Calculated properties

Formula & Space group & System & Theory & Remark & Result & expt. \\
\hline
ScVSi2S2 & P4mm & - & revTPSS & - & electronic DOS in a window of about ±0.2 eV centered on the Fermi energy 0.461 states/eV per atom & - \\
ordered Si0.5Ge0.5 & Imm2 & - & GFN1-xTB (tight binding) & doubtful: the gap is so narrow that the bands may be inverted & effective mass of electrons 0.26 m₀ & - \\
C3Sn5 & P-43m & - & PBEsol & - & computed energy gap 0.00 eV & - \\
Co2PdNi4 & R-3m & - & EAM (force field) & - & C44 60.74 GPa; Poisson's ratio from the Hill-averaged bulk and shear moduli 0.326; longitudinal wave velocity of the polycrystalline aggregate 5.333 km/s; polycrystalline shear wave velocity 2.708 km/s; Debye temperature from elastic constants 398.4 K & - \\
BF10PSr & P-62m & - & PBEsol & - & directionally averaged hole effective mass (harmonic mean) 4.871 m₀ & - \\
BiNbTe4 & P2_1/m & - & PET-MAD-S 1.6 (machine-learned potential) & - & formation energy -0.25 eV atom⁻¹ & - \\
IrPtCo2Cu2 & P3m1 & +0.5% uniaxial strain along [0001] & LDA & - & computed energy gap 0.00 eV & - \\
ordered Na0.5Li0.5ScSe2 & P4/mmm & - & PET-OMAD-S (machine-learned potential) & - & formation energy -1.46 eV atom⁻¹ & - \\
Bi3Pd4Sb & P-6m2 & - & WC & - & electronic DOS in a window of about ±0.2 eV centered on the Fermi energy 0.495 states/eV per atom & - \\
Ga2InP3 & Imm2 & at 1 GPa & PET-MAD-S 1.6 (machine-learned potential) & - & atomic volume 21.6 Å³/atom & - \\
RbLaSn2O6 & I-42m & - & r2SCAN & doubtful: it includes the strain energy of another functional's geometry & formation energy -2.33 eV atom⁻¹ & - \\
wurtzite AlSb & - & - & r2SCAN & - & atomic volume 29.6 Å³/atom & AlSb (F-43m): volume 28.86 Å³/atom (diffraction) \\